Calculations on Cd2Pb2SeTe3 in R3m, rhombohedral (cell parameters taken from Cd2Hg2SeTe3) with GGA-PBEsol yield a lowest optical phonon at the zone centre (negative if imaginary) of -33.93 cm⁻¹. Calculations on Pt7Cu in Fm-3m, cubic with HSE06 yield a formation energy of -0.12 eV per atom. Calculations on Y2TeSeH2 in P-6m2, hexagonal with PET-OMat-S (machine-learned potential) yield an elastic constant C44 of 61.52 GPa, a Poisson's ratio (Hill average) of 0.203, a longitudinal speed of sound in a polycrystal of 5.064 km/s, a transverse speed of sound in a polycrystal of 3.092 km/s and an elastic Debye temperature of 387.2 K. With AM05, we obtain for AgAlTe2 in P3m1 a volume of 26.3 Å³ per atom. Experiment gives AgAlTe2 (I-42d) a volume of 29.31 Å³/atom (diffraction). With PBEsol+U, we obtain for LiRuF6 in P312 a volume of 12.0 Å³ per atom. With AM05, we obtain for HfTa3Nb2C6 in P3m1, trigonal a formation energy of -0.71 eV per atom. Calculations on CaGeS2 in Pm with evGW0@PBEsol yield a calculated smallest direct gap of 0.964 eV. With rVV10, we obtain for Sn2TiS6 in C2/m (on the lattice of Sn2TiSe6) a mean distance to the nearest neighbour of 2.587 Å and a mean distance from the S site to its 3 nearest neighbours of 2.629 Å. Calculations on Na2Ga2O2SSe in Pm, monoclinic (biaxial ε_∥ = -2%, (001) plane) with MACE-MPA-0 (machine-learned potential) yield an energy relative to the unstrained cell of 4.407 meV/atom and a mean in-plane stress, positive in tension of -1.814 GPa. With r²SCAN, we obtain for AlB2P2As in Imm2, orthorhombic a hole mass (harmonic mean over directions) of 0.274 m_e. Calculations on ZrNbGe2Sb2 in P4mm with r²SCAN yield a lattice constant a of 3.773 Å, a lattice constant c of 8.482 Å, a density of 7.878 g/cm³ and a mean distance to the nearest neighbour of 2.805 Å. Calculations on BaMg2AsBi in P3m1, trigonal with r²SCAN yield a mean electron effective mass of 0.37 electron masses. Calculations on AsSBr in P2_1/m, monoclinic with HSE06+D3 yield a lattice constant a of 6.288 Å, a lattice constant b of 3.711 Å, a lattice constant c of 6.729 Å, a density of 3.953 g/cm³, a mean distance to the nearest neighbour of 2.430 Å and a mean distance from S to its 3 nearest neighbours of 2.432 Å. Calculations on In5SnSb3Te in P1, triclinic (under uniaxial strain of -3.6% in the [010] direction) with r²SCAN yield a longest distance from Sb to its first shell of neighbours of 2.843 Å and a mean transverse strain of 1.085 %. With HSE06, we obtain for SrAl4S7 in C2/c, monoclinic a density of 2.377 g/cm³, a mean distance to the nearest neighbour of 2.290 Å, a lattice constant a of 16.46 Å, a lattice constant b of 10.91 Å, a lattice constant c of 6.814 Å and a β of the conventional cell of 106.5 °. With GGA-PBEsol, we obtain for Li2GeSe2Te in Imm2, orthorhombic ((001) plane strained biaxially by +3%, remaining dimensions unchanged) (remark: without LO-TO splitting) a highest zone-center phonon frequency of 337 cm⁻¹. With HSE06, we obtain for NiSn in Cmcm, orthorhombic (remark: without LO-TO splitting) a highest zone-center phonon frequency of 224 cm⁻¹. Calculations on Lu2ZrO5 in C2/c with AK13 yield a mean electron effective mass of 2.13 electron masses. With SG4, we obtain for TiIrCoGe in I-4m2, tetragonal (under uniaxial strain of +1% in the [001] direction) a volume of 13.2 Å³ per atom. Calculations on In3Ga2AsSb4 in Imm2, orthorhombic with GGA-PBEsol (remark: without LO-TO splitting) yield a highest zone-center phonon frequency of 213 cm⁻¹. With r2SCAN+D3(BJ)-ATM+SOC, we obtain for L12 HfPt3 in Pm-3m (-0.75% biaxial strain in the (001) plane) a calculated band gap of 0.00 eV. Calculations on Cu2ScAlCl8 in C2, monoclinic with DD-r2SCANH yield a calculated band gap of 5.91 eV. Calculations on HfZrTiS6 in P3m1 with HSE06+D3(BJ) yield a volume of 20.2 Å³ per atom. Calculations on GeHfO4 in P2_1/c, monoclinic with WC yield a mean electron effective mass of 0.41 electron masses.